First-principles data

AlNbO3 [P-6m2], (10-12) surface
functional: DFT-r2SCAN
remark: may be polar
surface formation energy: 2.05 J m⁻²

Fe<sub>4</sub>SnSb [P-62m]
functional: DFT-r2SCAN
shear modulus G: 35 GPa
Young modulus: 85 GPa

UHf<sub>3</sub>C<sub>4</sub> [Pmmm]
functional: DFT-r2SCAN
shear modulus G: 154 GPa
Young modulus: 374 GPa

TaW<sub>3</sub>N<sub>6</sub> [P6<sub>3</sub>/mcm], rich: N
functional: DFT-r2SCAN
surface energy of the most stable facet and termination in the N-rich limit: 2.12 J m⁻²

NaCu<sub>5</sub>S<sub>3</sub> [P6<sub>3</sub>22]
functional: DFT-r2SCAN
calculated energy gap: 0.00 eV
observed: optical gap 0.49 eV (hydrothermally synthesised, diffuse reflectance)

NiCu<sub>2</sub>AgAuAl<sub>2</sub> [P4/nmm]
functional: DFT-r2SCAN
total magnetic moment per atom: 0.00 μB per atom

Ag<sub>2</sub>Ta<sub>4</sub>O<sub>11</sub> [R-3c]
functional: DFT-HSE06
calculated energy gap: 4.15 eV
observed: band gap 3.9 eV (powder)

Ba<sub>3</sub>BN<sub>3</sub> [P4/mmm], V<sub>N</sub><sup>0</sup> center, N-rich
functional: DFT-r2SCAN
formation energy: 1.67 eV

Ti<sub>2</sub>P<sub>3</sub>(0001) [P6<sub>3</sub>/mmc]
functional: DFT-r2SCAN
electron work function: 5.29 eV

Lu<sub>4</sub>Pd<sub>2</sub>N [Fd-3m], He<sub>i</sub> center
functional: DFT-r2SCAN
change in total magnetic moment of the cell on adding one He atom: 0.00 Bohr magnetons

Ag<sub>2</sub>CdSiSe<sub>2</sub>S<sub>2</sub>(100) [C2]
functional: RPBE
H adsorption energy (RPBE): 1.48 eV

KCa2YTe4 [Cmmm]
functional: DFT-HSE06
calculated energy gap: 2.11 eV

PtGeSb [P2<sub>1</sub>3]
functional: DFT-r2SCAN
formation energy from the elements: -0.35 eV/atom

Li<sub>2</sub>Cd<sub>3</sub>SnP<sub>4</sub> [I-42m]
functional: r2SCAN+rVV10
hydrogenic donor ionization energy E<sub>D</sub>: 4.6 meV
donor Bohr radius: 97.2 Å
static relative permittivity ε<sub>r</sub> screening a point charge: 16.0

La<sub>2</sub>MgNiO<sub>6</sub> [C2/m]
functional: r2SCAN+U
formation energy from the elements: -2.83 eV/atom

ordered Cs<sub>0.5</sub>Na<sub>0.5</sub>CaReO<sub>5</sub> [P4/nmm]
functional: DFT-PBEsol
total magnetic moment per atom: 0.00 μB per atom